crystal, symmetry, system, lab value, functional, remark, valence band maximum below the vacuum level [eV]
GeSi2(001), C2/m, "10.0 Å film, hydrogen-capped", -, PBE0@PBE, -, 5.63
Hg6SeTe5(010), Cm, 13.7 Å film, -, DFT (LDA), -, 5.05
phenacite-type germanium(IV) nitride(0001), -, 4.7 Å film, -, DFT-PBE, -, 6.11
GaS (gallium(II) sulfide), -, "neutral missing sulfur atom in a sheet, 36-atom cell", -, DFT-PBE, -, 5.76
zinc-blende silicon carbide(110), -, "4.7 Å film, hydrogen-capped", -, RPBE+D3, -, 5.17
Hg2GeO4, Fddd, "two-dimensional (2D) nanosheet, 2 layers", -, optB88-vdW, -, 6.72
Ta2O5 (tantala), Pmmn, "(010) face, 13.0 Å film", -, HSE06@PBE, -, 6.81
ordered SnSi1.5Ge0.5C2(11-20), R3m, 3.4 Å film, -, DFT-r2SCAN, -, 4.88
cubic gallium(III) arsenide(110), -, 12.2 Å film, ionisation energy 5.47 eV ((110) face), DFT-PBEsol, -, 4.88
Cs2TiCl4Br2, Imm2, "(110) surface, 12.0 Å film", -, DFT-PBEsol, -, 6.15
ordered Hf0.5Zr0.5SnS4, Pm, "two-dimensional (2D) nanosheet, 2 layers", -, r2SCAN+D3(BJ), -, 6.92
Ge2ScSbTe5(010), Cm, 8.9 Å film, -, DFT-PBEsol, -, 4.67
Mg5ZnO6(010), Cmmm, 12.7 Å film, -, DFT (LDA), -, 4.70
AlB2N3(100), I-4m2, 4.1 Å film, -, DFT-PBEsol, -, 5.30
ordered InP0.8As0.2(100), Imm2, 4.2 Å film, -, HSE06@PBE, -, 5.75
LiSbF2Br2(100), Pmn21, 7.8 Å film, -, DFT-PBEsol, -, 6.70
2H-Si0.5Ge0.5(11-20), -, "7.8 Å film, hydrogen-capped", -, DFT-r2SCAN, -, 4.94
PbSnSSe, P3m1, "(11-20) surface, 6.2 Å film", -, DFT-r2SCAN, -, 4.94
ordered GaSe0.75S0.25, Cm, "two-dimensional (2D) nanosheet, 4 layers", -, DFT (LDA), doubtful, 5.16
ordered Ga0.5Al0.5N(11-20), P3m1, 4.7 Å film, -, DFT-PBE, -, 5.45
BiSb3Se3Te3, Pm, "two-dimensional (2D) nanosheet, 1 layer", -, PBE+D3(BJ), doubtful, 5.01
ordered In0.5Ga0.5As0.5Sb0.5(11-20), R3m, 6.4 Å film, -, DFT-PBE, -, 4.73
ZnSiN2 (zinc silicon nitride), P3m1, "(11-20) face, 7.6 Å film", -, DFT-PBEsol, -, 5.25
orthorhombic AIS(010), -, 4.1 Å film, -, HSE06@PBE, -, 6.73
ordered CdSe0.2Te0.8(010), R3m, 6.8 Å film, -, DFT-PBE, -, 5.19
SnPtSe4, C2/m, "sheet, 1 layer", -, optB88-vdW, -, 5.68
RbBr (rubidium bromide), Pm-3m, "(110) face, 22.4 Å film", -, HSE06@PBE, -, 6.05
SnZnSe2, R3m, "two-dimensional (2D) nanosheet, 1 layer", -, PBEsol+D3, doubtful, 5.18
cubic potassium hexabromoplatinate(111), -, 17.3 Å film, -, DFT-r2SCAN, -, 6.52
CsI, Fm-3m, "(001) surface, 15.3 Å film", CsI (Pm-3m): ionisation energy 6.4 eV (photoemission threshold), DFT-r2SCAN, -, 5.71
HgP4(010), P21/c, 13.0 Å film, -, HSE06@PBE, -, 5.18
SnGeO4, Pmn21, "(100) surface, 9.2 Å film", -, DFT-PBEsol, -, 6.69